TmOs2Si2 [I4/mmm] by DFT (r2SCAN) → phonon-limited resistivity at 300 K 19.6 μΩ cm
Zr5BSb3 [P63/mcm] by DFT (PBEsol) → phonon-limited resistivity at 300 K 34.1 μΩ cm
PtHg4 [Im-3m] by DFT (r2SCAN) → phonon-limited resistivity at 300 K 20.7 μΩ cm
K2Mo3ReO12 [R-3m] by DFT (PBEsol) → phonon-limited resistivity at 300 K 11.7 μΩ cm
Hf3Ti2GeB8 [P-6m2] by DFT (r2SCAN) → phonon-limited resistivity at 300 K 16.4 μΩ cm
Mg2Ni9Ga8 [I4/m] by DFT (r2SCAN) → phonon-limited resistivity at 300 K 18.6 μΩ cm
Ti2AlN [P63/mmc] by DFT (PBEsol) → phonon-limited resistivity at 300 K 17.9 μΩ cm; vs observed: resistivity = 25 μΩ cm (MAX phase, 300 K, residual resistivity ratio 8.5)
HoCo3B2 [P6/mmm] by DFT (r2SCAN) → phonon-limited resistivity at 300 K 16.8 μΩ cm
Zr2BeBN [R3m] by DFT (r2SCAN) → phonon-limited resistivity at 300 K 14.1 μΩ cm
Zr2TaBeB5 [P3m1] by DFT (r2SCAN) → phonon-limited resistivity at 300 K 8.6 μΩ cm
Li2Y2MgHfZr3N8 [P3m1] by DFT (PBEsol) → phonon-limited resistivity at 300 K 30.5 μΩ cm
Ni4GeSi3 [Pm] by DFT (PBEsol) → phonon-limited resistivity at 300 K 9.4 μΩ cm
TaPd4 [I4/m] by DFT (r2SCAN) → phonon-limited resistivity at 300 K 33.9 μΩ cm
CaCuZnAl3 [P-6m2] by DFT (r2SCAN) → phonon-limited resistivity at 300 K 11.7 μΩ cm
YSc7O4 [R3m] by DFT (r2SCAN) → phonon-limited resistivity at 300 K 105.9 μΩ cm
NaSc2Te4 [P2/m] by DFT (PBEsol) → phonon-limited resistivity at 300 K 55.7 μΩ cm
ScHfZrN3 [Imm2] by DFT (PBEsol) → phonon-limited resistivity at 300 K 10.9 μΩ cm
HfTi2B6 [P6/mmm] by DFT (r2SCAN) → phonon-limited resistivity at 300 K 6.7 μΩ cm
ScBeSi [P63/mmc] by DFT (PBEsol) → phonon-limited resistivity at 300 K 16.4 μΩ cm
Sc2HfTaOs4 [P4/mmm] by DFT (PBEsol) → phonon-limited resistivity at 300 K 3.9 μΩ cm
MoRuB4 [Pmmn] by DFT (PBEsol) → phonon-limited resistivity at 300 K 10.3 μΩ cm
rock-salt DyBi by DFT (r2SCAN) → phonon-limited resistivity at 300 K 24.5 μΩ cm; vs observed: resistivity = 40.2 μΩ cm (single crystal, 300 K, four-probe ac)
C14 Laves phase KAu2 by DFT (r2SCAN) → phonon-limited resistivity at 300 K 20.6 μΩ cm
ScCoAlSi [Cmc21] by DFT (r2SCAN) → phonon-limited resistivity at 300 K 24.8 μΩ cm
In6GaSnO12 [R-3] by DFT (r2SCAN) → phonon-limited resistivity at 300 K 13.5 μΩ cm
KMgB4 [P6/mmm] by DFT (r2SCAN) → phonon-limited resistivity at 300 K 16.4 μΩ cm
K3LiTe [P-6m2] by DFT (r2SCAN) → phonon-limited resistivity at 300 K 16.6 μΩ cm
ScZr2B4C [P63/mmc] by DFT (r2SCAN) → phonon-limited resistivity at 300 K 12.6 μΩ cm
Ti4C3O [Pm-3m] by DFT (r2SCAN) → phonon-limited resistivity at 300 K 19.9 μΩ cm
Ti2VB3 [Cmcm] by DFT (r2SCAN) → phonon-limited resistivity at 300 K 17.6 μΩ cm
ZrNb3O [P4/nmm] by DFT (r2SCAN) → phonon-limited resistivity at 300 K 31.4 μΩ cm
TbScB4 [P6/mmm] by DFT (r2SCAN) → phonon-limited resistivity at 300 K 13.3 μΩ cm